formula & space group & system & functional & remark & result & expt. \\
\hline
ordered In0.25Ga0.25Al0.5Sb & Amm2 & neutral Ga antisite on the Al site (Ga_{Al}) (site 2 of 2), 32-atom supercell & r2SCAN meta-GGA & - & mean outward shift of the defect site's first shell of neighbours -0.008 Å; largest shift of a host atom 0.015 Å & - \\
Ag2CaMg5 (1 0 0) surface & Immm & 5.4 Å thick film & HSE06 hybrid DFT & doubtful & density of states within about 0.2 eV of the Fermi level 0.385 states/eV per atom & - \\
Al2Co2IrPtTi2 & P-4m2 & neutral Ti antisite on the Al site (Ti_{Al}), pure-element reservoirs, 32-atom supercell & MACE-MPA-0 (machine-learned potential) & doubtful: it relaxed to a cell whose proportions differ from the given one's by over 8% & formation energy 0.83 eV & - \\
Hf6MnN2V & Amm2 & - & SevenNet-0 (machine-learned potential) & - & elastic Debye temperature 231.3 K & - \\
ordered Mg0.75Cd0.25O & Pmn2_1 & Ga on the Mg site (Ga_{Mg}) (site 1 of 2), substitution level 1/12 & HSE06 hybrid DFT & - & calculated widest gap near the Fermi level 3.244 eV; calculated gap between filled and empty levels 0.000 eV & - \\
P3SbTi & Pm & - & DFT (PBEsol) & - & bulk modulus 94 GPa & - \\
GdTe6Tl9 & I4/m & Cd on the Tl site (Cd_{Tl}) (9-fold site), substitution level 1/18 & HSE06+SOC & - & net spin moment of the cell 12.99 μB; largest spin moment on one atom 6.852 μB; largest orbital moment on one atom, in size 0.013 μB & - \\
In2Sb4SnZn (1 0 0) surface & I-42m & 6.4 Å thick film & HSE06 hybrid DFT & - & ionization potential 5.13 eV & - \\
Ag2LaSn & P6_3/mmc & - & MACE-MPA-0 (machine-learned potential) & - & formation energy -0.46 eV/atom & - \\
Ti3TaGa2C2 & P3m1 & - & DFT-LDA & - & density of states within about 0.2 eV of the Fermi level 0.380 states/eV per atom & - \\
MgHg2S3 & Cmc21 & - & r2SCAN meta-GGA & - & lattice constant a 12.36 Å; lattice constant b 7.144 Å; lattice constant c 6.748 Å & - \\
Ag3Cu4 & R-3m & (11-20) surface, 6.8 Å film & DFT (PBEsol) & doubtful: the k-mesh, or the interpolation on it, may be too coarse & work function 4.40 eV & - \\
BaCrO4 & I41/amd & - & DFT (PBEsol) & doubtful & hole mass (harmonic mean over directions) 5.868 m_e & - \\
In2LaMgZn & I-4m2 & Ag on the In site (Ag_{In}), substitution level 1/10 & HSE12s & - & density of states within about 0.4 eV of the Fermi level 0.357 states/eV per atom & - \\
Ca2SrZn2 & P4/mbm & Cd on the Ca site (Cd_{Ca}), 6.25% Cd-doped & r2SCAN meta-GGA & - & density of states within about 0.4 eV of the Fermi level 0.707 states/eV per atom & - \\
Hf2Ni3CuAl2 & P3m1 & Fe substituting for Ni (next to 3 Al, 1 Cu, 4 Hf and 3 Ni), 16.7% Fe & HSE06 hybrid DFT & - & density of states within about 0.4 eV of the Fermi level 0.335 states/eV per atom & - \\
GaLaPd & P-6m2 & Hg on the Ga site (Hg_{Ga}), substitution level 1/12 & r2SCAN+SOC & doubtful: it includes the strain energy of another functional's geometry & substitution energy 0.26 eV & - \\
Ge2LaMn6Sn4 (10-11) surface & P6/mmm & 8.1 Å thick film & DFT-LDA & - & work function 4.51 eV & - \\
A15 triniobium tin & - & - & SevenNet-l3i5 (machine-learned potential) & - & volume 19.0 Å³/atom & volume = 18.42 Å³/atom (diffraction) \\
VSn2TaTe7Se & Pm & - & HSE06+D3(BJ) & - & calculated band gap 0.00 eV & - \\
CoSn4 (0 1 0) surface & Ccce & 23.0 Å thick film & DFT-LDA & doubtful & density of states within about 0.2 eV of the Fermi level 0.388 states/eV per atom & - \\
Hf2Ni4Si4Ti & Immm & neutral Si-site vacancy (V_{Si}) (next to 2 Hf, 6 Ni and 1 Ti), 33-atom supercell & DFT (PBEsol) & - & density of states within about 0.4 eV of the Fermi level 0.495 states/eV per atom & - \\
Ca2Cu4PtGe3 & C222 & Al substituting for Ge (4-fold site), 1 in 9 & HSE06 hybrid DFT & - & substitution energy -0.67 eV & - \\
Y3Fe2Ge7 & P2/m & Sb substituting for Ge (site 4 of 4), 1 in 14 & DFT (PBEsol) & doubtful: the average over energy may be far from the value at the Fermi level itself, and can even change the other way & density of states within about 0.4 eV of the Fermi level 0.566 states/eV per atom & - \\